First-principles data

crystal & space group & case & experimental value & functional & remark & V/N [Å³/atom] \\
\hline
Ti3GeO8 & Pmmm & - & - & rigid-ion Morse (force field) & - & 10.2 \\
tetragonal Ru3Ta2La & P4/mmm, No. 123 & - & - & HSE06 & - & 17.8 \\
orthorhombic WSe3 & Pbcm, No. 57 & - & - & HSE06 & - & 46.5 \\
cubic InCoMn2 & F-43m, No. 216 & under biaxial strain of -1.5% in the (111) plane & - & CHGNet 0.3.0 (machine-learned potential) & not the ground state & 14.1 \\
tetragonal CuAgSrSi2 & I-4m2, No. 119 & - & - & rMS-RPBEl & - & 18.9 \\
Cr2Sn & I4/mmm & - & - & r²SCAN & - & 14.2 \\
rhombohedral AuK5P2 & R-3m, No. 166 & - & AuK5P2 (P63/mmc): volume 32.18 Å³/atom (diffraction) & MACE-MPA-0+D3(BJ) (machine-learned potential) & - & 28.2 \\
monoclinic AlPdTe4 & C2/m, No. 12 & under biaxial strain of -1.6% in the (001) plane & - & r²SCAN & - & 26.2 \\